LDA gives LaFClI [R3m] a calculated band gap of 2.81 eV.
vdW-DF2 gives ordered In₀.₂₅Al₀.₇₅Sb [Pmm2, no. 25] (-0.8% [100] uniaxial strain) (remark: doubtful: the gap is so narrow that the bands may be crossed or inverted) a calculated band gap of 0.05 eV.
SCAN+rVV10 predicts that ordered YSc₀.₅Al₀.₅N₂ [Pmmm, no. 47] has a calculated band gap of 0.78 eV.
MGGAC predicts that sulfur trioxide (SO₃) [P6₃22, no. 182] has a calculated band gap of 0.00 eV.
HSE06 predicts that Ba₂Zn [Amm2, no. 38] (keeping the Ba₂Au lattice) has a calculated band gap of 0.00 eV.
HISS gives KNaCdSiS₂Se₂ [P1, no. 1] a calculated band gap of 2.88 eV.
DD-r2SCANH+SOC predicts that PdS₆F₂ [C2/m, no. 12] has a calculated band gap of 2.69 eV.
HSE06 gives AgAlS2 [P3m1] a calculated band gap of 2.87 eV. In experiments on AgAlS2 (I-42d), the band gap is 3.13 eV (single crystal, room-temperature gap).
PBEsol+DMFT gives CrFe₄Ni [F-43m, no. 216] a calculated band gap of 0.00 eV.
HSE06 predicts that AgTl₂GaF₆ [P-3m1, no. 164] has a calculated band gap of 5.04 eV.
r2SCAN+rVV10+SOC predicts that Na₂PbGeSe₄ [Cm, no. 8] has a calculated band gap of 1.20 eV.
rev-vdW-DF2 predicts that GST124 (GeSb₂Te₄) [R3m, no. 160] (+2% (0001) biaxial strain, out-of-plane dimension fixed) has a calculated band gap of 0.26 eV.
HSE06 gives WTiSi₃C₅ [P3m1, no. 156] (-1.6% [11-20] uniaxial strain) a calculated band gap of 0.00 eV.
SCAN0 predicts that NaLi2LaP2 [P-3m1] has a calculated band gap of 2.07 eV.
mBEEF gives TiAg₃S₄ [P-43m, no. 215] a calculated band gap of 0.00 eV.
TASK predicts that BaGa₂SeSTe₂ [Ama2, no. 40] has a calculated band gap of 2.09 eV.